Q: What does HSE06+D3(BJ) give for triclinic I8BrCl3 (P1, #1) (-2.25% equibiaxial strain in (100))?
A: The calculated band gap is 2.33 eV.

Task: estimate the GW (G0W0 from r2SCAN) result for tetragonal Au2ZnSiSe4 (I-4, #82).
Answer: calculated band gap 0.70 eV

As measured, unstrained As2Se3 (P21/c) has a band gap of 1.85 eV.
Task: estimate the LDA result for monoclinic arsenic(III) selenide (P21/c, #14) (-1% [001] uniaxial strain) (remark: doubtful: the k-points may have missed a band edge, or a crossing of bands).
Answer: calculated band gap 1.19 eV

Task: estimate the BLYP result for rhombohedral In5PSb4 (R3m, #160) (+1.5% equibiaxial strain in (0001)).
Answer: calculated band gap 0.00 eV

Measurements on unstrained K2TeBr6 (P21/c) find an optical gap of 2.17 eV (optical).
Q: What does HSE06 give for tetragonal potassium hexabromotellurate(IV) (K2TeBr6) (I4/m, #87) (at the lattice parameters of Rb2TeBr6)?
A: The calculated band gap is 2.98 eV.

Q: What does PBEsol+DMFT give for monoclinic CoAgTe4 (P2/m, #10)?
A: The calculated band gap is 0.00 eV.

Task: estimate the PBEsol result for cubic V2WMo (Fm-3m, #225) (at the lattice parameters of Ta2WMo).
Answer: calculated band gap 0.00 eV

Q: What does HISS give for tetragonal vanadium diantimonide (VSb2) (I4/mcm, #140)?
A: The calculated band gap is 0.00 eV.

Q: What does HSEsol give for Ba2CuO2Cl (R-3m)?
A: The calculated band gap is 3.87 eV.

Q: What does HSE06 give for monoclinic WTiSi2 (P21/m, #11)?
A: The calculated band gap is 0.00 eV.

Q: What does r2SCAN give for trigonal BaSr2Te3 (P-3m1, #164)?
A: The calculated band gap is 2.04 eV.

Task: estimate the HSE03 result for tetragonal Li2YAlO4 (I-42m, #121).
Answer: calculated band gap 6.64 eV